Computed values

Q: What does r²SCAN give for CdZnSn4O10 (space group Amm2) (+2% biaxial strain in the (010) plane, other dimensions held)?
A: The energy relative to the unstrained cell is 11.13 meV/atom and the mean in-plane stress, positive in tension is 6.621 GPa.

Q: What does r²SCAN give for fluorite hafnium dioxide (remark: without LO-TO splitting)?
A: The highest zone-center phonon frequency is 601 cm-1.
In experiments on HfO2 (P21/c), the highest zone-centre phonon is 773 cm⁻¹ (Raman scattering).

Q: What does r²SCAN give for Ca4Fe7Ni2O17 (space group P1)?
A: The largest spin moment on one atom is 4.030 μB.

Q: What does LDA give for Rb2KAsF6 (space group Fm-3m, No. 225) (under +2.25% shear between [001] and [110]) (remark: doubtful)?
A: The hole mass (harmonic mean over directions) is 1.832 m_e.

Task: estimate the HSE06 result for thiospinel magnesium thiochromite.
Answer: calculated band gap 2.29 eV

Q: What does Stillinger-Weber (force field) give for wurtzite cadmium(II) sulfide (space group P63mc, No. 186) (under biaxial strain of -1.6% in the (0001) plane)?
A: The volume is 24.2 Å³/atom.
When unstrained CdS (P63mc) is measured, the volume is 25.12 Å³/atom (diffraction).

Task: estimate the PBE+D3(BJ) result for NbWTi2Se8 (space group P3m1, No. 156) (6 GPa).
Answer: volume 18.9 Å³/atom

Task: estimate the PBEsol result for YSc4AlN6 (space group Pm, No. 6) (under +1.2% shear between [001] and [010]) (remark: doubtful: the gap is so narrow that the bands may be crossed or inverted).
Answer: calculated band gap 0.09 eV

Q: What does PBEsol give for CuAu-ordered In0.5Ga0.5Sb (under biaxial strain of +2% in the (001) plane)?
A: The lowest optical phonon at the zone centre (negative if imaginary) is 43.28 cm⁻¹.

Task: estimate the PET-OMat-S (machine-learned potential) result for TiV2NbO8 (space group Pm) (+2% biaxial strain in the (010) plane).
Answer: volume 18.3 Å³/atom

Q: What does PBEsol give for Cr4AlN3 (space group P63/mmc, No. 194) (in the Ti4AlN3 lattice)?
A: The density of states within about 0.4 eV of the Fermi level is 0.807 states/eV per atom, the spin polarisation near the Fermi level is 45.52 % and the largest spin moment on one atom is 2.371 μB.

Task: estimate the PBEsol result for Heusler FeCo2In (space group Fm-3m) (-2% uniaxial strain along [111]).
Answer: mean Fermi velocity 5.673 10⁵ m/s, largest spin moment on one atom 2.784 μB, energy relative to the unstrained cell 4.474 meV/atom and uniaxial stress, positive in tension -5.725 GPa

Q: What does PBE give for FeCoMn2 (space group F-43m, No. 216) (under biaxial strain of -2% in the (111) plane)?
A: The net magnetic moment is 1.70 μB/atom.

Q: What does HSE06@PBE give for a 2D sheet of ordered CdS0.5Se0.5?
A: The calculated smallest direct gap is 2.672 eV.

Q: What does PBEsol give for Hg2Zn2S3Se (space group P3m1, No. 156)?
A: The bulk modulus is 64 GPa.

Task: estimate the PET-MAD-S 1.6 (machine-learned potential) result for AgCuSn8 (space group C222).
Answer: shear modulus (Hill average) 9.67 GPa and Young's modulus (Hill average) 27.31 GPa